Within r2SCAN+rVV10, PdAs2 (Pnnm) is found to have a near-Fermi-level density of states (DOS, window half-width ≈ 0.2 eV) of 0.278 states/eV per atom.

rhombohedral MgHg3S2Te2 (R3m, #160) was studied in hybrid DFT (HSE06), where its calculated E_gap equals 0.00 eV.

Within rVV10, Ti2HgCl4 (C2/m) (remark: doubtful: the gap is so narrow that the bands may be inverted) is found to have an orientationally averaged effective hole mass (harmonic average) of 1.381 m_0.

Within DFT (r2SCAN), thortveitite-type Sc2Si2O7 (at 6 GPa) is found to have a lowest zone-centre optic mode frequency (negative when imaginary) of 138.4 cm^-1, an isotropic average of the lattice thermal conductivity tensor at room temperature of 10.07 W/(m·K) and a κ_l,avg (300 K, no isotope scattering) of 10.09 W/(m·K). As measured, Sc2Si2O7 (C2/m) at ambient pressure has a thermal conductivity of 9.3 W/(m K) (polycrystal, 295 K, steady-state thermoreflectance).

NaAg3ZrSe4 (P-43m) (-2% biaxial strain in the (111) plane) was studied in DFT (r2SCAN), where its lowest zone-centre optic mode frequency (negative when imaginary) equals 32.46 cm^-1, its relative permittivity ε_r (electronic contribution, averaged over directions) equals 5.292 and its polarization-averaged long-wavelength refractive index equals 2.300.

tetragonal Hg2SeTe (I-42d, #122) was studied in PET-OMat-S (machine-learned potential), where its formation enthalpy equals -0.17 eV atom⁻¹.

rhombohedral CaHgO2 (R-3m, #166) was studied in DFT (PBEsol), where its average volume per atom equals 17.0 Å^3/atom.

ZnLaPtAu (R3m) was studied in DFT (PBEsol), where its room-temperature resistivity equals 15.6 uOhm cm.

cubic YZr3N4 (Pm-3m, #221) was studied in DFT (r2SCAN), where its formation enthalpy equals -1.92 eV atom⁻¹.

Within rev-vdW-DF2, SrCaBi3 (C2/c) is found to have a near-Fermi-level density of states (DOS, window half-width ≈ 0.4 eV) of 0.413 states/eV per atom.

Within DFT (r2SCAN), tetragonal PdAu2Zn (I-4m2, #119) (on the lattice of NiAu2Zn) is found to have an average distance from each atom to its closest neighbor of 2.735 Å and an avg. NN distance at the Pd site (12 neighbors) of 2.752 Å.

orthorhombic HZnOF (Pnma, #62) (+1.5% shear strain between [100] and [010]) was studied in hybrid DFT (HSE06) (remark: without LO-TO splitting), where its ω_max(Γ) equals 3743 cm^-1.

TaTiN2 (Pmma) (on the lattice of TaMoN2) was studied in DFT (r2SCAN), where its room-temperature resistivity equals 30.2 uOhm cm.

Within PET-OMat-S (machine-learned potential), Ga2AsSb (Cm) (-1.5% uniaxial strain along [100]) is found to have an average volume per atom of 26.5 Å^3/atom.

cubic VPd3Se4 (P-43m, #215) was studied in optB88-vdW (remark: without LO-TO splitting), where its ω_max(Γ) equals 291 cm^-1.

Within hybrid DFT (HSE06), tetragonal Ti2Pd2Ni2InAl (P-4m2, #115) (on the lattice of Ti2Pd2Au2InAl) is found to have a calculated E_gap of 0.00 eV.